First-principles data

DFT (PBE) gives Nb2WMo (space group P2/m, No. 10) a unit-cell edge length a of 2.802 angstrom, a b-axis length of 4.556 angstrom, a c-axis lattice parameter of 5.356 angstrom and a conventional unit-cell parameter β of 99.93 deg.

Experiment gives Rb3Au3Sb2 (R-3m) a = 6.443, c = 21.69 Å (diffraction). DFT (PBEsol) gives Rb3Au3Sb2 (space group R-3m) a unit-cell edge length a of 6.392 angstrom, a c-axis lattice parameter of 21.80 angstrom, a theoretical density of 7.045 g cm⁻³, an average nearest-neighbor distance ⟨dNN⟩ of 3.052 angstrom and an average distance from Rb to its 14 nearest neighbors of 3.861 angstrom.

DFT (PBEsol) gives Ru2NiAl3 (space group Cmmm, No. 65) (under +0.75% of biaxial strain in the (001) plane) a unit-cell edge length a of 4.130 angstrom, a b-axis length of 12.43 angstrom and a c-axis lattice parameter of 3.003 angstrom.

DFT (PBEsol) predicts that InScN2 (space group P3m1, No. 156) has a unit-cell edge length a of 3.536 angstrom, a c-axis lattice parameter of 5.460 angstrom, a theoretical density of 5.274 g cm⁻³, an average nearest-neighbor distance ⟨dNN⟩ of 2.111 angstrom and a closest atom–atom distance of 2.094 angstrom.

DFT (PBE) gives Sb substituting for Te (3-fold site) in a sheet of GeBi2Te4 (1 in 16) a unit-cell edge length a of 4.356 angstrom, a thickness between the outermost atoms of 11.14 angstrom, an avg. dopant–NN distance (3 neighbors) of 3.012 angstrom and a relative variation of the area per atom of -0.377 %.

DFT (PBEsol) gives Mg on the Al site in zinc-blende aluminum phosphide (1 in 16) a unit-cell edge length a of 5.487 angstrom, an avg. dopant–NN distance (4 neighbors) of 2.491 angstrom and a change in average atomic volume of 1.019 %.

DFT (PBEsol) predicts that SnGe2C3 (space group Imm2, No. 44) has a unit-cell edge length a of 3.329 angstrom, a b-axis length of 10.01 angstrom, a c-axis lattice parameter of 4.731 angstrom, a theoretical density of 6.321 g cm⁻³, an average nearest-neighbor distance ⟨dNN⟩ of 2.003 angstrom and a smallest separation between two non-hydrogen atoms of 1.972 angstrom.

DFT (PBEsol) gives N on the C site (next to 1 Si and 3 Ti) in TiSiC2 (space group P3m1, No. 156) (under -1.5% of biaxial strain in the (0001) plane (on the ordered crystal's own axes), 1 in 16) a unit-cell edge length a of 3.131 angstrom, a c-axis lattice parameter of 10.62 angstrom, an avg. dopant–NN distance (4 neighbors) of 1.939 angstrom and a change in average atomic volume of -0.458 %.

DFT (PBEsol) predicts that GaAl2B3N6 (space group Cm, No. 8) has a unit-cell edge length a of 10.57 angstrom, a b-axis length of 2.828 angstrom and a c-axis lattice parameter of 6.834 angstrom.

DFT (PBEsol) gives Li4PCl (space group R-3m, No. 166) a unit-cell edge length a of 4.206 angstrom, a c-axis lattice parameter of 21.16 angstrom, a theoretical density of 1.447 g cm⁻³, an average nearest-neighbor distance ⟨dNN⟩ of 2.445 angstrom and a closest atom–atom distance of 2.348 angstrom.

rVV10 gives As substituting for Te (site 3 of 4) in WMoTe4 (space group P-3m1) (1 in 24) a unit-cell edge length a of 3.595 angstrom, a c-axis lattice parameter of 28.18 angstrom, an avg. dopant–NN distance (3 neighbors) of 2.566 angstrom and a change in average atomic volume of -1.212 %.

As measured, HfTe2 (P-3m1) has a = 3.951, c = 6.659 Å (CdI2 type). PBE+D3(BJ) predicts that HfTe2 (space group P-3m1) has a unit-cell edge length a of 3.887 angstrom, a c-axis lattice parameter of 6.568 angstrom, a theoretical density of 8.378 g cm⁻³, an average nearest-neighbor distance ⟨dNN⟩ of 2.872 angstrom and a mean interlayer d-spacing of 6.568 angstrom.

Experimentally, HgTe (F-43m) has a density of 8.079 g/cm³ (single crystal, 290 K). DFT (PBE) predicts that cinnabar mercury telluride has a unit-cell edge length a of 4.741 angstrom, a c-axis lattice parameter of 10.42 angstrom, a theoretical density of 8.062 g cm⁻³, an average nearest-neighbor distance ⟨dNN⟩ of 2.745 angstrom and a closest atom–atom distance of 2.745 angstrom.

r2SCAN meta-GGA gives Na on the Hf site in HfZrC (space group Pmn2_1, No. 31) (1 in 8) a unit-cell edge length a of 3.385 angstrom, a b-axis length of 5.470 angstrom, a c-axis lattice parameter of 5.483 angstrom, an avg. dopant–NN distance (3 neighbors) of 2.438 angstrom and a change in average atomic volume of 0.816 %.

DFT (PBE) gives C on the N site in rock-salt zirconium nitride (1 in 16) a unit-cell edge length a of 4.592 angstrom, an avg. dopant–NN distance (6 neighbors) of 2.282 angstrom and a change in average atomic volume of 0.488 %.

Experimentally, WP (Pnma) has a = 5.732, b = 3.249, c = 6.225 Å (single crystal, 120 K, single-crystal XRD, on the paper's own axes) and a density of 12.4 g/cm³. DFT-LDA gives orthorhombic tungsten phosphide a unit-cell edge length a of 5.662 angstrom, a b-axis length of 3.211 angstrom, a c-axis lattice parameter of 6.190 angstrom, a theoretical density of 12.68 g cm⁻³, an average nearest-neighbor distance ⟨dNN⟩ of 2.444 angstrom and a closest atom–atom distance of 2.444 angstrom.